{"formula": "trigonal PbZnSSe", "sg": "P3m1", "case": "aluminum replacing lead (3-fold site), 12.5% Al substitution", "xc": "HSEsol", "theoretical largest energy gap near the Fermi level [eV]": 0.442, "theoretical highest occupied to lowest unoccupied eigenvalue gap [eV]": 0.000}
{"formula": "trigonal ordered Ti0.5Zr0.5S2", "sg": "P3m1", "xc": "HSE03", "theoretical largest energy gap near the Fermi level [eV]": 0.782, "theoretical highest occupied to lowest unoccupied eigenvalue gap [eV]": 0.782}
{"formula": "orthorhombic Sn2GeSiO8", "sg": "Cmmm", "case": "neutral hydrogen at an interstitial site, supercell of 24 atoms", "xc": "AM05", "theoretical largest energy gap near the Fermi level [eV]": 1.304, "theoretical highest occupied to lowest unoccupied eigenvalue gap [eV]": 0.000}
{"formula": "MoWSe4", "sg": "P-6m2", "case": "As substituting for Se (next to 3 Mo), 1 in 16", "xc": "DFT-LDA", "theoretical largest energy gap near the Fermi level [eV]": 0.510, "theoretical highest occupied to lowest unoccupied eigenvalue gap [eV]": 0.000, "experimental value": "Mo0.5W0.5Se2 (monolayer, P63/mmc): optical gap = 1.57 eV (monolayer, 300 K, photoluminescence)"}
{"formula": "trigonal ordered Ga0.5In0.5N", "sg": "P3m1", "case": "zinc replacing indium, on 1 of 9 sublattice sites", "xc": "DFT-LDA", "theoretical largest energy gap near the Fermi level [eV]": 0.513, "theoretical highest occupied to lowest unoccupied eigenvalue gap [eV]": 0.000, "experimental value": "Ga0.5In0.5N (alloy, wurtzite, P63mc): band gap = 1.75 eV (film, 295 K, optical absorption)"}
{"formula": "rhombohedral Cs4HfZrI12", "sg": "R-3m", "xc": "DFT (PBE)", "theoretical largest energy gap near the Fermi level [eV]": 1.753, "theoretical highest occupied to lowest unoccupied eigenvalue gap [eV]": 1.753}
{"formula": "rhombohedral BiFeO3", "sg": "R3c", "case": "neutral antisite iron on the bismuth sublattice, supercell of 30 atoms", "xc": "DFT-LDA", "theoretical largest energy gap near the Fermi level [eV]": 0.711, "theoretical highest occupied to lowest unoccupied eigenvalue gap [eV]": 0.711}
{"formula": "trigonal Al6P5N", "sg": "P31m", "case": "neutral nitrogen self-interstitial, supercell of 36 atoms", "xc": "hybrid DFT (HSE06)", "theoretical largest energy gap near the Fermi level [eV]": 1.296, "theoretical highest occupied to lowest unoccupied eigenvalue gap [eV]": 1.296, "net μ_spin per cell [Bohr magnetons]": 1, "maximum site-projected spin moment [Bohr magnetons]": 0.281}